Simulation summary

Within PET-OMat-S (machine-learned potential), LiTlTiF6 in No. 149 (remark: without LO-TO splitting) is found to have a highest Γ-point phonon frequency of 566 cm⁻¹.
Within DFT-r2SCAN, Cu2TiSTe2 in No. 12 (remark: without LO-TO splitting) is found to have a highest Γ-point phonon frequency of 319 cm⁻¹.
Within PET-OMat-S (machine-learned potential), SrAuCuGe2 in I-4m2 (+1.5% biaxial strain in the (001) plane) (remark: without LO-TO splitting) is found to have a highest Γ-point phonon frequency of 199 cm⁻¹.
Within rVV10, β-GaSe in No. 194 (-1.5% uniaxial strain along [1-100]) (remark: without LO-TO splitting) is found to have a highest Γ-point phonon frequency of 290 cm⁻¹. In the lab, unstrained GaSe (hexagonal layered (beta), P63/mmc) shows a highest zone-centre phonon of 306.4 cm⁻¹ (single crystal, Raman scattering).